First-principles data

With HSE, we obtain for AgLi2O2 [C2/m] an E_f of -1.10 eV atom⁻¹.
Calculations on Fe2O3(OH) [P-1] with r2SCAN+rVV10 yield an E_f of -1.43 eV atom⁻¹.
Calculations on CoLiPO4 [Cc] with r2SCAN+U yield an E_f of -2.28 eV atom⁻¹.
Calculations on AlScLi2O4 [P2/m] with r²SCAN yield an E_f of -3.02 eV atom⁻¹.
With GGA-PBE, we obtain for TiO2 (anatase) an E_f of -3.05 eV atom⁻¹. In experiments on TiO2 (I41/amd), the formation enthalpy is -939.7 kJ/mol (anatase, 298 K).
With r²SCAN, we obtain for Cs2KTiF6 [Fm-3m] an E_f of -3.36 eV atom⁻¹.
Calculations on Hf2N2S [P-3m1] with HSE yield an E_f of -1.86 eV atom⁻¹.
Calculations on orthorhombic LaFeO3 [Pnma] with r²SCAN yield an E_f of -2.79 eV atom⁻¹. In experiments on it, the formation enthalpy is -1351 kJ/mol, or -2.801 eV/atom (compiled experimental thermochemistry).
Calculations on CaCu2 [P6/mmm] with GGA-PBE yield an E_f of -0.11 eV atom⁻¹.
With r2SCAN+U, we obtain for NbCo5Ba6O17 [R3m] an E_f of -2.25 eV atom⁻¹.
Calculations on LuK3Br6 [R3] with r2SCAN+rVV10 yield an E_f of -2.02 eV atom⁻¹.
Calculations on α-AlCaF5 [C2/c] with HSE yield an E_f of -3.89 eV atom⁻¹.
With r²SCAN, we obtain for RhBa2O4 [I4/mmm] an E_f of -2.15 eV atom⁻¹.
Calculations on Nb3SnS6 [P6322] with r2SCAN+rVV10 yield an E_f of -1.19 eV atom⁻¹.
Calculations on CoTa2 [I4/mcm] with r²SCAN yield an E_f of -0.18 eV atom⁻¹.
With r2SCAN+D4, we obtain for SbCl2F [Ama2] an E_f of -1.53 eV atom⁻¹.